DFT results

CrBr3 (chromium(III) bromide) [R-3, rhombohedral] by HSE06 hybrid DFT -> theoretical VBM–CBM gap 2.9 eV [expt.: optical gap 1.68 eV (4.2 K, optical absorption)]
(10-10) InAlO3 surface [P63/mmc, hexagonal], 11.3 Å thick by PBE0@PBE -> theoretical VBM–CBM gap 3.7 eV
(010) monoclinic lithium metaborate surface, 4.4 Å thick by DFT (PBEsol) -> theoretical VBM–CBM gap 5.3 eV [expt.: bulk LiBO2 (P21/c): optical gap 7.56 eV (vacuum-UV transmission cutoff)]
InNbO4 [P2/c], (001) surface, 10.3 Å film by HSE03 -> theoretical VBM–CBM gap 3.9 eV
Ta5NbAs2P4 [Cm, monoclinic] by WC -> theoretical VBM–CBM gap 0.0 eV
Si3N4 (silicon nitride), thin (0001)-oriented layer, roughly 7 Å in thickness, outermost N sites occupied by Sb by PBE+D3(BJ) -> theoretical VBM–CBM gap 1.5 eV
(100) HfSiS surface [P4/nmm, tetragonal], 3.5 Å thick by WC -> theoretical VBM–CBM gap 0.0 eV [expt.: bulk HfSiS (PbFCl-type tetragonal, P4/nmm): band gap 0 eV (metallic, no gap)]
Hf2Sn2Se3S5 [Cm, monoclinic], nanosheet, 2-layer stack by HSE03 -> theoretical VBM–CBM gap 0.3 eV
PbSn2SSe2 [P-3m1], (10-10) surface, 3.6 Å film by HSE06 hybrid DFT -> theoretical VBM–CBM gap 0.7 eV
LiGeTaO5 [C2/c, monoclinic] by PBE0 -> theoretical VBM–CBM gap 6.2 eV
(001) Hf2TiN3 surface [Immm, orthorhombic], 18.7 Å thick by rev-vdW-DF2 -> theoretical VBM–CBM gap 0.0 eV
RuIrZnSn [P4mm], (110) surface, 8.8 Å film by DFT (PBEsol) -> theoretical VBM–CBM gap 0.0 eV
wurtzite CdTe [P63mc], (10-10) surface, 15.9 Å film by PBE0@PBE -> theoretical VBM–CBM gap 2.5 eV [expt.: CdTe (P63mc): band gap 1.47 eV (film, UV-Vis absorption)]
(100) Sr4MgZnN4 surface [Cmmm, orthorhombic], 5.4 Å thick by HSE06@PBE -> theoretical VBM–CBM gap 1.2 eV
ordered Mg0.5Cd0.5O [P4/mmm, tetragonal] by HSE06@PBE -> theoretical VBM–CBM gap 1.8 eV
ordered CdSe0.5S0.5 [P-4m2, tetragonal] by HSE06 hybrid DFT -> theoretical VBM–CBM gap 1.7 eV
NbTeSe, sheet by HSE06 hybrid DFT -> theoretical VBM–CBM gap 0.0 eV
(110) rock-salt strontium telluride surface, 18.7 Å thick by HSE06+D3(BJ) -> theoretical VBM–CBM gap 2.2 eV [expt.: bulk SrTe (Fm-3m): smallest direct gap 3.6 eV (optical spectroscopy)]
(11-20) 2H-indium(III) arsenide surface, 4.3 Å thick by DFT-LDA -> theoretical VBM–CBM gap 1.7 eV [expt.: InAs (wurtzite, P63mc): band gap 0.48 eV (nanostructure, 10 K, polarized photocurrent spectroscopy)]
(110) HfSnS4 surface [I41/a, tetragonal], 4.4 Å thick by PBE0@PBE -> theoretical VBM–CBM gap 2.9 eV
Ag2GeO3 (silver metagermanate) [Pmmn, orthorhombic], (100) facet, 7.6 Å thick by DFT (PBE) -> theoretical VBM–CBM gap 0.0 eV [expt.: bulk Ag2GeO3 (phase not stated): band gap 1.8 eV]
GaS (gallium(II) sulfide) [R-3m, rhombohedral], nanosheet, 3-layer stack by rev-vdW-DF2 -> theoretical VBM–CBM gap 1.7 eV [expt.: GaS (3-layer polytype, R-3m): band gap 2.55 eV (film, room-temperature photoluminescence)]
MgSnSSe [Cm, monoclinic] by DFT (PBEsol) -> theoretical VBM–CBM gap 0.4 eV
(110) Ta2W2TiC5 surface [I4/mmm, tetragonal], 4.4 Å thick by DFT (PBEsol) -> theoretical VBM–CBM gap 0.0 eV
CSi5 [C2/m, monoclinic] by DFT-LDA -> theoretical VBM–CBM gap 0.0 eV
Cu2O (dicopper oxide) [Pn-3m, cubic], (111) facet, 12.4 Å thick by HSE03 -> theoretical VBM–CBM gap 1.5 eV [expt.: bulk Cu2O (cuprite, Pn-3m): band gap 2.17 eV]
Co3NiGe2 [Pm, monoclinic] by DFT (PBEsol) -> theoretical VBM–CBM gap 0.0 eV
(110) CoAgAl2 surface [P4/mmm, tetragonal], 6.1 Å thick by DFT-LDA -> theoretical VBM–CBM gap 0.0 eV
SnPb2Ge8Si3 [Cm, monoclinic] by DFT (PBE) -> theoretical VBM–CBM gap 0.0 eV
(10-10) ordered Sc0.5Ga0.5N surface [R-3m, rhombohedral], 3.6 Å thick by optB88-vdW -> theoretical VBM–CBM gap 0.9 eV
CdZn2S2Se [Imm2, orthorhombic] by DFT (PBE) -> theoretical VBM–CBM gap 1.1 eV
LiCuIn2Te4 [I-4] by HSE06 hybrid DFT -> theoretical VBM–CBM gap 1.6 eV